Simulation summary

| Compound | Space group | System | Method | Remark | Result | observed |
|---|---|---|---|---|---|---|
| monoclinic Cd5S2SeTe2 | Cm | (010)-oriented surface, 8.7 Å film | DFT (r2SCAN) | - | theoretical band gap 1.9 eV | - |
| orthorhombic CoGe2NiZr2 | Pmc21 | - | DFT (r2SCAN) | - | volume 15 Å³/atom | - |
| ScNbCo2 | P4/mmm | (110) surface, 6.4 Å film | PBEsol+SOC | - | work function 3.9 eV | - |
| orthorhombic GeInLa2 | Amm2 | Va_Ge^{0}, 28-atom cell, from the pure elements | hybrid DFT (HSE06) | doubtful: it includes the strain energy of another functional's geometry | formation energy 2.9 eV | - |
| orthorhombic Ca2O2S2Sn | Pbam | - | DFT (LDA) | - | hole mass (harmonic mean over directions) 1.147 m_e | - |
| orthorhombic Li2O3Zr | Cmmm | - | MVS | - | theoretical band gap 4.3 eV | Li2O3Zr (C2/c): smallest direct gap 5.5 eV (powder, UV-vis diffuse reflectance) |
| tetragonal AlAu5Mg4 | P4/mmm | (110)-oriented surface, 9.2 Å film | hybrid DFT (HSE06) | doubtful: it includes the strain energy of another functional's geometry | surface energy 0.8 J/m2 | - |
| TaV4Pd | Cmmm | - | MACE-MPA-0 (machine-learned potential) | - | volume 15 Å³/atom | - |
| triclinic Pb3Se4Sn | P-1 | Sn_Se^{0} (next to 5 Pb and 1 Sn), 32-atom cell, from the pure elements | MACE-MPA-0 (machine-learned potential) | - | formation energy 2.1 eV | - |
| monoclinic AlGa4NP4 | Cm | - | DFT (r2SCAN) | - | formation energy -0.5 eV/atom | - |
| tetragonal AgZr4 | I4/mmm | C_i^{0}, 25-atom cell, Zr-rich | hybrid DFT (HSE06) | doubtful: it includes the strain energy of another functional's geometry | formation energy -1.7 eV | - |
| cubic AgCd2Ce | Fm-3m | (110)-oriented surface, 5.0 Å film | HISS | - | density of states within about 0.2 eV of the Fermi level 0.253 states/eV per atom; spin polarisation near the Fermi level 21.66 %; largest spin moment on one atom 1.005 μB | - |
| tetragonal BaIrRhSn2 | I-4m2 | - | DFT (PBEsol) | - | lowest optical phonon at the zone centre (negative if imaginary) 80.50 cm⁻¹ | - |
| Rb2KTeH | P4/mmm | - | TM | - | theoretical widest gap near the Fermi level 2.426 eV; theoretical gap between filled and empty levels 2.426 eV | - |
| orthorhombic AlGa2InP4 | Amm2 | P_Ga^{0} (site 1 of 2), 32-atom cell | DD-r2SCANH | - | theoretical widest gap near the Fermi level 0.490 eV; theoretical gap between filled and empty levels 0.000 eV; net spin moment of the cell 0.000 μB; largest spin moment on one atom 0.000 μB | - |
| monoclinic AlNi2P | P21/c | (010)-oriented surface, 10.9 Å film | hybrid DFT (HSE06) | - | theoretical band gap 0.0 eV | - |
| rhombohedral AlInSb2 | R3m | (11-20)-oriented surface, 6.7 Å film | DFT (PBEsol) | - | surface energy 0.5 J/m2 | - |
| orthorhombic Cu2GeTe3 | Imm2 | (010)-oriented surface, 12.6 Å film | GAM | doubtful: it includes the strain energy of another functional's geometry | surface energy 0.2 J/m2 | - |
| cubic PdTiZn2 | F-43m | Ag_Pd, 1 in 8 | DFT (PBEsol) | - | substitution energy 1.2 eV | - |
| rhombohedral B4InN4P | R3m | N_P^{0}, 40-atom cell | DFT (PBEsol) | - | density of states within about 0.4 eV of the Fermi level 0.154 states/eV per atom | - |
| trigonal BaP2S8Ti | P-3 | As_P, 1 in 6 | DFT (PBEsol) | - | theoretical widest gap near the Fermi level 0.582 eV; theoretical gap between filled and empty levels 0.582 eV | - |
| cubic MoV | Pm-3m | - | DFT (PBEsol) | - | volume 14 Å³/atom | - |
| tetragonal AlNiPPd4 | P4/mmm | Cu_Pd, 1 in 16 | HISS | - | density of states within about 0.4 eV of the Fermi level 0.171 states/eV per atom | - |
| MgPtPdAu | Pmmm | Cd substituting for Mg, 1 in 8 | DFT (r2SCAN) | - | lattice constant a 3.900 Å; lattice constant b 4.023 Å; lattice constant c 4.051 Å; mean distance from the doped site to its 12 nearest neighbours 2.848 Å; change in volume per atom 0.678 % | - |